First-principles data

FeBr2, 2D slab, biaxial in-plane strain ε = +2% by r2SCAN meta-GGA => WF 5.37 eV
Ba2AgAuBi2 (space group P-6m2, No. 187) by r2SCAN meta-GGA => softest optical mode frequency at q = 0 (negative if unstable) 37.43 1/cm
AlB4As5 (space group R3m, No. 160) by DFT (PBEsol) (remark: doubtful) => electronic density of states near the Fermi level (within about 0.2 eV) 0.095 states/eV per atom
L10 FePd (space group P4/mmm) by MEAM (force field) => V/N 13.7 Å³/atom
IrNi (space group P4/mmm, No. 123) by DFT (PBEsol) => V/N 12.3 Å³/atom
Sc8AlInN10 (space group R-3m), at 12 GPa by HSE06 hybrid DFT => calculated lowest direct bandgap 2.276 eV
PtPdNi2Si4 (space group Pm, No. 6), -2% (010) biaxial strain by SevenNet-0 (machine-learned potential) => V/N 13.7 Å³/atom
SnZnO2 (space group P4mm, No. 99) by PBE+D3(BJ) => low-frequency dielectric constant 13.0
δ′-NbN (space group P63/mmc) by PET-OMAD-S (machine-learned potential) => softest optical mode frequency at q = 0 (negative if unstable) 183.4 1/cm
NiCu2Al (space group Cmmm, No. 65), +3% (010) biaxial strain by PET-OMat-S (machine-learned potential) => V/N 12.1 Å³/atom
LaWAs3 (space group R-3c) by PET-MAD-S 1.6 (machine-learned potential) => formation energy -0.51 eV/atom
Mg2BiTe2 (space group P63/mmc) by PET-OMat-S (machine-learned potential) (remark: doubtful: it includes the strain energy of another functional's geometry) => formation energy -0.25 eV/atom
Fe2Co3Ga (space group P4/mmm, No. 123) by DFT (PBE) => calculated band-gap energy 0.00 eV
InGa3O6 (space group R3), +2.4% uniaxial strain along [0001] by GFN1-xTB (tight binding) (remark: without LO-TO splitting) => highest-frequency Γ mode without LO–TO splitting 520 1/cm
Zn5S2Se2Te (space group R3m), +0.8% biaxial strain in the (10-10) plane by DFT (PBE) => V/N 23.6 Å³/atom
WZrS2Te2 (space group P-6m2, No. 187) by r2SCAN+D3(BJ) => formation energy -0.89 eV/atom
LaPd2 (space group P6/mmm, No. 191), -1% (0001) biaxial strain by DFT (PBE) (remark: doubtful) => total energy per atom referenced to zero strain 2.779 meV atom⁻¹
Sn2Mo2S3Te5 (space group Pm, No. 6) by r2SCAN+D3(BJ) => V/N 26.3 Å³/atom
WMo5N6 (space group C2/m, No. 12), uniaxial [010] strain of +1% by DFT (PBEsol) => V/N 9.9 Å³/atom
MgCuO2 (space group P-6m2, No. 187) by DFT (PBE) (remark: without LO-TO splitting) => highest-frequency Γ mode without LO–TO splitting 515 1/cm
β-GeTe by PET-OMat-S (machine-learned potential) => V/N 27.0 Å³/atom [observed: volume = 27.16 Å³/atom (diffraction)]
zinc-blende ZnS, +1.2% (001) biaxial strain by HSE06@PBE => calculated lowest direct bandgap 3.036 eV [observed: unstrained ZnS (zincblende, F-43m): band gap = 3.7 eV (300 K)]
CdCoO2 (space group R-3m, No. 166), -3.6% (11-20) biaxial strain by LDA+U => net spin moment 0.75 Bohr magnetons per atom
AgTaO3 (space group R-3c, No. 167), +4.5% [1-100] uniaxial strain, lateral dimensions fixed by DFT (PBEsol) (remark: doubtful) => average electron effective mass 0.45 m_0
HfZr2SiO8 (space group Cmm2, No. 35) by PBE+U => calculated band-gap energy 2.57 eV
MgGeN2 (space group P3m1, No. 156) by RPBE => bulk modulus B_0 111 GPa
NaAs (space group P2_12_12_1, No. 19) by DFT (PBEsol) => shear modulus (VRH average) 9.71 GPa, Hill Young's modulus E_H 25.77 GPa, ν (Hill average) 0.328, v_L (polycrystal) 3.334 km/s, polycrystalline shear wave velocity 1.688 km/s
O3-NaRhO2 (space group R-3m, No. 166), +1.5% (0001) biaxial strain by HSE06@PBE => calculated band-gap energy 2.90 eV [observed: unstrained NaRhO2 (R-3m): band gap = 1.8 eV (298 K, UV-vis diffuse reflectance)]
MgZnO2 (space group P3m1, No. 156) by HSE06@PBE => calculated band-gap energy 3.29 eV [observed: Mg0.5Zn0.5O (alloy): band gap = 4.5 eV (film)]
PrNi2Sb2 (space group I4/mmm, No. 139) by DFT (PBE) (remark: not the ground state) => cell length a 4.357 Å, lattice parameter c 10.85 Å, calculated density 8.093 g/cc, average nearest-neighbor distance 2.690 Å, shortest Pr–X distance (X in the first shell) 3.412 Å, maximum first-shell bond length around praseodymium 3.478 Å
β-NaS (space group P6_3/mmc, No. 194), uniaxial [0001] strain of +0.5% by DFT (PBE) (remark: without LO-TO splitting) => highest-frequency Γ mode without LO–TO splitting 432 1/cm [observed: unstrained NaS (P63/mmc): highest zone-centre phonon = 450 cm⁻¹ (powder, Raman)]
LaSnPd2 (space group P4/mmm, No. 123) by r2SCAN meta-GGA => V/N 21.4 Å³/atom